First-principles data

When monoclinic In$_{2}$Ga$_{2}$Se$_{3}$Te (Cm, #8) is calculated with rVV10, the bulk modulus is 29 GPa.
When SnGe2SiO8 (Cmmm) is calculated with PET-OMAD-S (machine-learned potential), the bulk modulus is 226 GPa.
We ran PET-OMAD-S (machine-learned potential) on orthorhombic HfTiC$_{2}$ (Pmmn, #59) and found that its bulk modulus is 244 GPa.
When tetragonal HgZn$_{4}$Te$_{5}$ (I$\bar{4}$m2, #119) is calculated with Stillinger-Weber (force field), the bulk modulus is 49 GPa.
We ran HSE06 hybrid DFT on rhombohedral In$_{2}$Al$_{2}$PSb$_{3}$ (R3m, #160) and found that its bulk modulus is 54 GPa.
When monoclinic La$_{4}$Ni$_{3}$PtSi$_{4}$ (C2, #5) is calculated with DFT (PBEsol), the bulk modulus is 105 GPa.
We ran DFT (PBEsol) on rhombohedral In$_{6}$GaAlAs$_{8}$ (R3m, #160) and found that its bulk modulus is 58 GPa.
We ran SevenNet-l3i5 (machine-learned potential) on CdAu2Sn (Pm) (remark: doubtful: it relaxed to a cell whose proportions differ from the given one's by over 8%) and found that its bulk modulus is 58 GPa.
When AuGaS2 (P42/m) is calculated with DFT (PBEsol), the bulk modulus is 9 GPa.
When Sc2InTe (R3m) is calculated with MACE-MPA-0 (machine-learned potential), the bulk modulus is 57 GPa.
We ran PET-OMAD-S+D3(BJ) (machine-learned potential) on In3TeS2 (C2/m) and found that its bulk modulus is 31 GPa.
We ran HSE06 hybrid DFT on tetragonal CdSn$_{3}$Te$_{4}$ (P4/mmm, #123) and found that its bulk modulus is 45 GPa.
When rhombohedral CaFeBiHfO$_{6}$ (R3, #146) is calculated with MACE-MPA-0 (machine-learned potential) (remark: not the ground state), the bulk modulus is 133 GPa.
We ran DFT (PBEsol) on rhombohedral CdZn$_{6}$S$_{7}$ (R3m, #160) and found that its bulk modulus is 75 GPa.
We ran r2SCAN meta-GGA on orthorhombic AuCrO$_{2}$ (Cmcm, #63) and found that its bulk modulus is 181 GPa.
We ran rVV10 on monoclinic BiAsSeTe$_{2}$ (P2/m, #10) and found that its bulk modulus is 35 GPa.
We ran PET-OMAD-S (machine-learned potential) on SnGe8Si3 (P3m1) and found that its bulk modulus is 66 GPa.
When ZnAu3 (Pm-3m) is calculated with HSE06 hybrid DFT, the bulk modulus is 138 GPa.
When tetragonal HfMo$_{5}$ (P4/mmm, #123) is calculated with PET-OMat-S (machine-learned potential), the bulk modulus is 215 GPa.
When orthorhombic Ga$_{2}$Al$_{2}$P$_{3}$Sb (Cmm2, #35) is calculated with DFT (PBEsol), the bulk modulus is 75 GPa.
We ran DFT (PBEsol) on cubic Mg$_{3}$ZrIr$_{4}$ (Im$\bar{3}$m, #229) and found that its bulk modulus is 176 GPa.
We ran DFT (PBEsol) on hexagonal Y$_{3}$CuAl$_{5}$ (P$\bar{6}$2m, #189) and found that its bulk modulus is 84 GPa.
When ZnZr2Ti (P4/mmm) is calculated with DFT (PBEsol) (remark: doubtful: it relaxed to a cell whose proportions differ from the given one's by over 8%), the bulk modulus is 108 GPa.
We ran PET-OMat-S (machine-learned potential) on orthorhombic OsPt$_{5}$ (Cmmm, #65) and found that its bulk modulus is 251 GPa.
We ran PET-MAD-S 1.6 (machine-learned potential) on tetragonal ZrTiIr$_{6}$ (P4/mmm, #123) and found that its bulk modulus is 248 GPa.
We ran r2SCAN meta-GGA on orthorhombic ScVO$_{4}$ (scandium vanadate) (Cmcm, #63) and found that its bulk modulus is 92 GPa. In the lab, ScVO4 (zircon, I41/amd) shows a bulk modulus of 178 GPa (300 K, high-pressure powder XRD).
When Zr2NiZn (P4/mmm) is calculated with SevenNet-0 (machine-learned potential), the bulk modulus is 131 GPa.
When Sc3InO (Pm-3m) is calculated with DFT (PBEsol), the bulk modulus is 108 GPa.
We ran DFT (PBEsol) on K2BaO2 (P-3m1) and found that its bulk modulus is 27 GPa.
When tetragonal In$_{5}$NP$_{4}$ (I$\bar{4}$, #82) is calculated with PET-OMAD-S (machine-learned potential), the bulk modulus is 74 GPa.
When orthorhombic Sr$_{3}$CaS$_{2}$O$_{2}$ (Cmmm, #65) is calculated with DFT (PBEsol), the bulk modulus is 65 GPa.
We ran DFT (PBEsol) on monoclinic CrAu$_{5}$ (P2/m, #10) (remark: not the ground state; doubtful: it relaxed to a cell whose proportions differ from the given one's by over 8%) and found that its bulk modulus is 163 GPa.